Computed values

Cu2SO3 (No. 14) (-0.8% biaxial strain parallel to (010)) was studied in HSE06, where its computed E_gap equals 3.33 eV. Within non-SCC DFTB+LJ (tight binding), C6H6 (Pbca) (+0.75% biaxial strain in the (010) plane) is found to have a computed minimum direct band gap of 5.456 eV. As measured, unstrained C6H6 (Pbca) has a band gap of 8.0 eV (upper end of the quoted range of measured gaps).